DFT results

TiNi6Al (space group P-6m2) / the RPA on formation and cohesion (on PBEsol's orbitals) (remark: from hcp Ti) / ΔE_f^RPA -0.39 eV per atom
Heusler LiAg2Sn (space group Fm-3m) / the RPA on formation and cohesion (on PBEsol's orbitals) (remark: from white Sn) / ΔE_f^RPA -0.24 eV per atom
strontium monosilicide (space group Pnma) / the RPA on formation and cohesion (on PBEsol's orbitals) / ΔE_f^RPA -0.49 eV per atom / RPA atomization energy per atom 3.41 eV per atom; vs experimental value: SrSi (Cmcm): formation enthalpy -103.4 kJ/mol, or -0.5358 eV/atom (powder, 298 K, Knudsen effusion mass spectrometry and weight loss)
rock-salt scandium arsenide / the RPA on formation and cohesion (on PBEsol's orbitals) (remark: from grey As) / ΔE_f^RPA -1.47 eV per atom; vs experimental value: formation enthalpy -1.413 eV/atom (NaCl type, 298 K)
B19 MoIr (space group Pmma) / the RPA on formation and cohesion (on PBEsol's orbitals) / ΔE_f^RPA -0.37 eV per atom
divanadium phosphide (space group Pnma) / the RPA on formation and cohesion (on PBEsol's orbitals) / ΔE_f^RPA -0.82 eV per atom / RPA atomization energy per atom 5.29 eV per atom
Ca2Pt2Zn (space group Immm) / the RPA on formation and cohesion (on PBEsol's orbitals) / ΔE_f^RPA -0.86 eV per atom